DFT results

Q: What does PBEsol give for W₃Mo₃Al₂ (space group Pmm2)?
A: The electron-phonon resistivity at 300 K is 21.7 μΩ cm.

Task: estimate the r2SCAN result for HfIn₆ (space group Fm3̄m).
Answer: electron-phonon resistivity at 300 K 29.9 μΩ cm

Task: estimate the r2SCAN result for Zr₂Hf₃Ir (space group R3̄m).
Answer: electron-phonon resistivity at 300 K 52.2 μΩ cm

Task: estimate the PBEsol result for Y6Al2O (space group Fm-3m).
Answer: electron-phonon resistivity at 300 K 40.9 μΩ cm

Task: estimate the PBEsol result for CaLuRh₂ (space group P4/mmm).
Answer: electron-phonon resistivity at 300 K 3.5 μΩ cm

Task: estimate the PBEsol result for ScAl₂Si (space group I4/mmm).
Answer: electron-phonon resistivity at 300 K 9.7 μΩ cm

Task: estimate the r2SCAN result for TaV₂W₂Mo (space group Amm2) (lattice fixed to that of TaNb₂W₂Mo).
Answer: electron-phonon resistivity at 300 K 20.7 μΩ cm

Q: What does r2SCAN give for TiAg₂In (space group P4mm)?
A: The electron-phonon resistivity at 300 K is 22.0 μΩ cm.

Q: What does r2SCAN give for Ti₂AlN MAX phase (+3.38% [0001]/[112̄0] shear strain)?
A: The electron-phonon resistivity at 300 K is 19.3 μΩ cm.
Measurements on unstrained Ti2AlN (P63/mmc) find a resistivity of 39 μΩ cm (295 K).

Q: What does r2SCAN give for AlPt2In (space group Cmcm)?
A: The electron-phonon resistivity at 300 K is 9.8 μΩ cm.

Q: What does r2SCAN give for ZrNi₂Cu (space group I4̄m2)?
A: The electron-phonon resistivity at 300 K is 8.9 μΩ cm.

Q: What does r2SCAN give for HfZr₃C₂N₂ (space group Cmmm)?
A: The electron-phonon resistivity at 300 K is 14.0 μΩ cm.